Formula  Symmetry  Case  lab value  Method  Result
ScGaGeSiO$_7$  P1  B incorporated on the Ge sublattice, site fraction 1/4  -  PBEsol  substitution energy 0.49 eV
Hf$_3$S$_5$Te  -  sheet  -  r2SCAN  electron affinity 4.93 eV
HfZr$_2$SnO$_8$  I-4  -  -  SevenNet-l3i5 (machine-learned potential)  volume 11.7 Å³ per atom
W₂SSeTe₂  P3m1  neutral interstitial hydrogen atom, calculated in a cell of 24 atoms  -  r2SCAN+rVV10  largest shift of a host atom 0.041 Å
β-GaSe  P63/mmc  -  smallest direct gap = 1.97 eV (powder, diffuse reflectance)  LDA  calculated smallest direct gap 0.699 eV
GeSiO$_4$  C2  N incorporated on the O sublattice (site 2 of 5), 12.5% N-doped  -  HSE06  calculated gap between filled and empty levels 2.945 eV; net spin moment of the cell 1 μB; largest spin moment on one atom 0.577 μB
WSiC$_2$  R3m  -  -  PBE  lowest optical phonon at the zone centre (negative if imaginary) 136.5 cm⁻¹
Cd$_2$HgZn$_2$S$_5$  Cm  Cl incorporated on the S sublattice (site 2 of 5), site fraction 1/15  -  PBE  substitution energy 0.43 eV